Simulation summary

When Rb₂CrCl₂Br₂ (I4/mmm, tetragonal) is calculated with GGA-PBEsol, the volume is 29.3 Å³/atom. We ran r²SCAN on alpha-nickel sulphide (P6₃/mmc, hexagonal) (under biaxial strain of -1.5% in the (0001) plane) and found that its volume is 12.9 Å³/atom. Experiment gives unstrained NiS (P63/mmc) a volume of 13.71 Å³/atom (300 K, diffraction). We ran GGA-PBEsol on TiFe2Al (Fm-3m) and found that its volume is 11.9 Å³/atom. When HgGeTe (P3m1) is calculated with r²SCAN+rVV10, the volume is 27.0 Å³/atom. When the yttrium cobalt aluminum boride Y₂Co₆Al₃B (P-6m2, hexagonal) is calculated with r²SCAN, the volume is 13.8 Å³/atom. When the barium zinc silicide BaZn₂Si (R3m, rhombohedral) is calculated with BEEF-vdW, the volume is 25.1 Å³/atom. We ran PET-MAD-S 1.6 (machine-learned potential) on the Ti-Co-Ni compound Ti₅Co₆Ni (Immm, orthorhombic) (at 1.5 GPa) and found that its volume is 12.2 Å³/atom. When gamma-lead tetragermanate (under uniaxial strain of +2.4% in the [100] direction) is calculated with PET-MAD-S 1.6 (machine-learned potential), the volume is 12.9 Å³/atom. As measured, unstrained PbGe4O9 (C2) has a volume of 12.59 Å³/atom (diffraction). When Pb₄SnSe₂Te₃ (R-3m, rhombohedral) (under biaxial strain of +1.5% in the (0001) plane) is calculated with GFN1-xTB (tight binding), the volume is 27.7 Å³/atom. We ran r²SCAN on the scandium cobalt aluminum germanide Sc₃CoAl₃Ge₂ (P-62m, hexagonal) and found that its volume is 16.8 Å³/atom. When VSiO₂ (R-3m, rhombohedral) is calculated with r²SCAN, the volume is 9.6 Å³/atom. We ran GGA-PBEsol on the V-Ga compound VGa₂ (Fddd, orthorhombic) and found that its volume is 16.5 Å³/atom.